| crystal | symmetry | system | functional | remark | result | experimental value |
|---|---|---|---|---|---|---|
| TaWMoP3 | P3m1 | neutral Mo-on-W antisite, 24-atom cell | LDA | - | average displacement of first-nearest-neighbor atoms away from the defect site -0.003 angstrom; greatest distance moved by any host atom 0.006 angstrom | - |
| CdSbS2Br | C2/m | - | r²SCAN | - | cell length a 13.07 angstrom; b-axis lattice constant 3.942 angstrom; lattice constant c 9.818 angstrom; β angle of the conventional unit cell 91.62 deg | a = 12.938 Å (293.15 K, X-ray diffraction, on the paper's own axes) |
| rock-salt RbCl | Fm-3m | (001) surface, 9.8 Å film | LDA | - | electron affinity χ 1.64 eV | RbCl (Fm-3m): electron affinity 0.5 eV (film, photoelectric yield with synchrotron radiation) |
| ZnCdMg2Te4 | P1 | neutral Zn monovacancy (VZn) (site 1 of 2), 32-atom cell | PBE | - | average displacement of first-nearest-neighbor atoms away from the defect site -0.038 angstrom; greatest distance moved by any host atom 0.213 angstrom | - |
| scheelite-type lead tungsten oxide | I41/a | (001)-oriented surface, 9.2 Å film | PBEsol | doubtful: it includes the strain energy of another functional's geometry | specific surface energy 0.39 J/m^2 | - |
| CdCl2-type cobaltous chloride | - | free-standing 2D crystal, 2 layers | HSE06 | doubtful: the differences between the cells may be largely numerical noise or rounding | ionisation energy 8.00 eV | - |
| platinum | - | - | r2SCAN+rVV10 | doubtful | density of states within about 0.4 eV of the Fermi energy 1.441 states/eV per atom | - |
| PdZnMg2 | Fm-3m | (110)-oriented surface, 9.1 Å film | rev-vdW-DF2 | doubtful: it includes the strain energy of another functional's geometry | specific surface energy 1.01 J/m^2 | - |
| SnPbI6 | R3 | free-standing 2D crystal, 1 layer | PBE+D3(BJ) | - | E_form -0.68 eV per atom | - |
| Pt3SSe5 | R3 | sheet, 2 layers | LDA | doubtful | ionisation energy 5.30 eV | - |
| MoWC | P3m1 | neutral W monovacancy (VW), 27-atom cell, from the pure elements | PBEsol | - | formation energy 2.32 eV | - |
| NiSi2 | Fm-3m | (110) surface, 3.8 Å film | LDA | doubtful: it includes the strain energy of another functional's geometry | specific surface energy 1.66 J/m^2 | - |